Computed values

| crystal | symmetry | system | expt. | functional | remark | result |
|---|---|---|---|---|---|---|
| trigonal Sr2PH | P3m1 | (11-20) face, film 8.8 angstroms in thickness | - | PET-OMAD-S (machine-learned potential) | - | surface energy 0.6 J/m^2 |
| monoclinic hafnium titanium oxide HfTiO4 | C2/m | (100) face, film 10.1 angstroms in thickness | - | DFT (PBEsol) | - | E_vac − E_CBM 3.7 eV |
| tetragonal cadmium zinc sulfide CdZn2S3 | I-4m2 | - | - | hybrid DFT (HSE06) | - | calculated energy band gap 2.7 eV |
| alpha-SnSe | Pnma | sheet, 1 layer | SnSe (orthorhombic (GeS-type, Pnma)): electron affinity = 4.03 eV ((100) face, photoemission plus optical absorption) | HSE06@PBE | - | E_vac − E_CBM 3.1 eV |
| orthorhombic scandium cobalt carbide Sc3CoC4 | Immm | (010) face, film 8.6 angstroms in thickness | - | PET-OMat-S (machine-learned potential) | - | surface energy 2.1 J/m^2 |
| CsRbSe3 | Cmc21 | - | - | DFT (PBEsol) | - | formation enthalpy -0.8 eV per atom |
| trigonal hafnium niobium carbide Hf5NbC6 | P-3m1 | W(Nb), site fraction 1/4 | - | DFT (PBEsol) | - | mean density of states in a window of roughly ±0.4 eV centred on E_F 0.214 states/eV per atom |
| VSn2 | Fddd | Sb substituting for Sn (site 2 of 2), 12.5% Sb | - | DFT-LDA | - | mean density of states in a window of roughly ±0.4 eV centred on E_F 0.643 states/eV per atom |
| tetragonal Pt2Ni2GeSi3 | P4mm | Sb(Si) (next to 4 Ge, 5 Ni and 1 Pt), 1-in-12 doping, with -2% equibiaxial strain parallel to (001) | - | DFT (PBE) | - | mean density of states in a window of roughly ±0.4 eV centred on E_F 0.350 states/eV per atom |
| orthorhombic tin silicide SnSi7 | Pmm2 | - | - | DFT (PBEsol) | - | unit-cell parameter a 3.934 angstrom; b lattice parameter 7.886 angstrom; length of lattice vector c 5.571 angstrom; D_calc 3.030 g cm⁻³; mean nearest-neighbor separation 2.380 angstrom; mean Sn–neighbor distance (4 nearest neighbors) 2.550 angstrom |
| tetragonal Hf-Au compound Hf2Au | I4/mmm | (001) face, film 5.8 angstroms in thickness | - | DFT-LDA | - | mean density of states in a window of roughly ±0.2 eV centred on E_F 1.958 states/eV per atom |
| monoclinic W3MoSe7Te | Cm | In(W) (site 1 of 3), site fraction 1/6 | - | vdW-DF2 | doubtful: it includes the strain energy of another functional's geometry | ΔE_sub 3.0 eV |
| ceria (CeO2) | - | neutral Cu(i), supercell of 24 atoms | undoped CeO2 (Fm-3m): band gap = 3.15 eV | hybrid DFT (HSE06) | - | calculated largest eigenvalue gap in the neighborhood of the Fermi level 2.420 eV; calculated energy of the lowest unoccupied state relative to the highest occupied state 0.231 eV; total spin magnetic moment of the cell 0.998 Bohr magnetons; highest spin magnetic moment among all atomic sites 0.146 Bohr magnetons |
| monoclinic Al4P3As | Cm | (010) face, film 5.9 angstroms in thickness | - | PET-MAD-S 1.6 (machine-learned potential) | - | surface energy 1.0 J/m^2 |
| cubic Ag4SO | P-43m | - | - | DFT (PBE) | - | unit-cell parameter a 5.110 angstrom |
| triclinic Be2Zn4S3Se3 | P1 | Cl(S) (site 1 of 3), site fraction 1/9 | - | DFT (PBEsol) | - | ΔE_sub 1.8 eV |
| tetragonal SnSiO4 | I-4 | (100) face, film 5.3 angstroms in thickness | - | hybrid DFT (HSE06) | - | E_vac − E_CBM 4.8 eV |
| hexagonal sodium tin nitride NaSnN | P6_3mc | (11-20) face, film 8.3 angstroms in thickness | - | HSE06@PBE | - | calculated energy band gap 1.2 eV |
| hexagonal diamond (C) | - | (10-11) face, 16.4 Å thick hydrogen-passivated film | bulk C (diamond, Fd-3m): band gap = 5.33 eV | HSE06@PBE | - | calculated energy band gap 2.8 eV |
| monoclinic AsPS3 | P2_1/c | two-dimensional structure, 4L | - | PET-OMat-S+D3(BJ) (machine-learned potential) | - | energy of cleavage 0.4 J/m^2 |
| monoclinic WMoGe2Si2 | C2/m | (100) face, film 4.0 angstroms in thickness | - | DFT (PBEsol) | - | work function Φ 4.5 eV |
| rhombohedral cadmium tin telluride CdSnTe3 | R3m | vanadium replacing Sn, site fraction 1/7 | - | DFT (PBE) | - | mean density of states in a window of roughly ±0.4 eV centred on E_F 0.604 states/eV per atom; spin polarization near E_F 0.70 %; total spin magnetic moment of the cell 1.784 Bohr magnetons; highest spin magnetic moment among all atomic sites 1.600 Bohr magnetons |
| Ag-Al compound AgAl3 | - | thin (11-20)-oriented layer, roughly 10 Å in thickness, outermost Ag sites occupied by Hg | - | RPBE | - | work function Φ 3.8 eV |
| rhombohedral ScSbSeTe2 | R3m | -1% biaxial strain in the (0001) plane, indexed on the ordered cell | - | DFT (PBE) | doubtful | mean density of states in a window of roughly ±0.4 eV centred on E_F 0.058 states/eV per atom |